First-principles data

MACE-MPA-0 (machine-learned potential) gives rhombohedral NdOF (space group R-3m) an average volume per atom of 15.4 Å³ per atom. Measurements on it find a volume of 14.74 Å³/atom (diffraction).
r2SCAN gives the (10-10) facet of hexagonal Sc6MoAs2 (space group #189) (6.3 Å thick film) a theoretical band gap of 0.00 eV.